| Compound | Symmetry | System | expt. | Theory | Bulk modulus B0 [GPa] |
|---|---|---|---|---|---|
| zinc-blende MgS | - | - | MgS (Fm-3m): bulk modulus = 78.9 GPa | r²SCAN | 60 |
| Er2Ir6B | Cm | - | - | GGA-PBE | 214 |
| AgCrSe2 | R3m | - | bulk modulus = 57.8 GPa (roughly, at room temperature, from ultrasonic speeds of sound) | r²SCAN | 71 |
| TlTaS3 | R-3 | - | - | r2SCAN+rVV10 | 39 |
| Fe3GeN | I4/mcm | NSP calculation | - | r²SCAN | 273 |
| dolomite-type MgCd(CO3)2 | R-3 | - | - | r²SCAN | 112 |
| rhombohedral LaCuO3 | - | - | - | r²SCAN | 175 |
| NaCd4As3 | R-3m | - | - | r²SCAN | 41 |
| ZrCo2Si2 | I4/mmm | - | - | r²SCAN | 200 |
| SrThO3 | Pnma | - | - | r²SCAN | 119 |
| Pb6Al2Ge6O21 | P321 | - | - | r2SCAN+rVV10 | 50 |
| Li3SbO4 | P2/c | - | - | r²SCAN | 98 |
| K2ZnBr4 | P21 | - | - | r2SCAN+rVV10 | 14 |
| Pd8In2Se | P4/mmm | - | - | r²SCAN | 152 |
| ScAl | Cmcm | - | - | r²SCAN | 79 |
| Y4Zn3Sn4 | R3m | NSP calculation | - | r²SCAN | 68 |
| Co2MnF6 | Immm | - | - | r2SCAN+rVV10 | 136 |
| EuYbGa4 | P-6m2 | - | - | r²SCAN | 59 |
| PaRe | Cmcm | - | - | r²SCAN | 159 |
| Ti5Al2C3 | R-3m | - | - | r²SCAN | 159 |
| eta-MgZn2 | P6_3/mmc | - | bulk modulus = 60.2 GPa (single crystal, Hill average of measured single-crystal elastic constants) | r²SCAN | 76 |
| LaEu2Pt7B2 | R-3m | - | - | r²SCAN | 155 |
| CeRh4In3 | P4/mmm | - | - | GGA-PBE | 136 |
| GdMgAu2 | P4/mmm | - | - | GGA-PBE | 75 |